Calculated properties

1. CaAl2SnO6 [R-3]: HSE06@PBE calculated band-gap energy 5.8 eV
2. 2H-GaAs(10-10), film thickness 3.5 Å: HSE06@PBE calculated band-gap energy 2.4 eV; vs experiment: bulk GaAs (cubic, F-43m): band gap 1.35 eV
3. SnSi2Ge3(100) [I-4m2, #119], 6.1 Å layer with hydrogen surface passivation: PBEsol calculated band-gap energy 1.0 eV
4. 1T-SnSSe, two-dimensional crystal, layer count 3: HSE06@PBE calculated band-gap energy 1.3 eV; vs experiment: SnSSe (alloy, P-3m1): band gap 1.59 eV (nanostructure, diffuse reflectance)